Measurements on InGaP2 (alloy, F-43m) find a band gap of 1.9 eV (295 K). CuAu-ordered InGaP2 [P-4m2] was studied in an optimally tuned hybrid with spin-orbit coupling, where its calculated band gap equals 1.73 eV. Within r²SCAN0, Al2 O12 Si3 Sr3 [Ia-3d] is found to have a calculated band gap of 7.61 eV. La3Au3BiSb3 [R3m] was studied in DFT-HSE06, where its calculated band gap equals 0.00 eV. In the lab, AgCl (phase not stated) shows a band gap of 3.2 eV (50 K). Within r²SCAN+rVV10, silver chloride [Pm-3m] is found to have a calculated band gap of 1.20 eV. NaLi3Be2F8 (sodium lithium beryllium fluoride) [Ima2] was studied in DFT-HSE06, where its calculated band gap equals 10.03 eV. Within DFT-HSE06, YGaTe2 (yttrium gallium telluride) [R-3m] is found to have a calculated band gap of 0.19 eV. Within DFT-r2SCAN, Ca5Ni2In [I4/mcm] is found to have a calculated band gap of 0.00 eV. Be2 Ge1 O4 [I-4] was studied in DFT-HSE06, where its calculated band gap equals 6.05 eV. Within DFT-HSE06, Zr8Ta3SbO26 [C2] is found to have a calculated band gap of 4.32 eV. CuZn2AlS4 (copper zinc aluminum sulfide) [I-4] was studied in DD-r²SCANH with spin-orbit coupling, where its calculated band gap equals 3.48 eV. Within r²SCAN+rVV10, S1 Te5 [C2] is found to have a calculated band gap of 0.64 eV. Within r²SCAN+U, KGaV2O7 (potassium gallium vanadium oxide) [P2_1/c] is found to have a calculated band gap of 3.39 eV.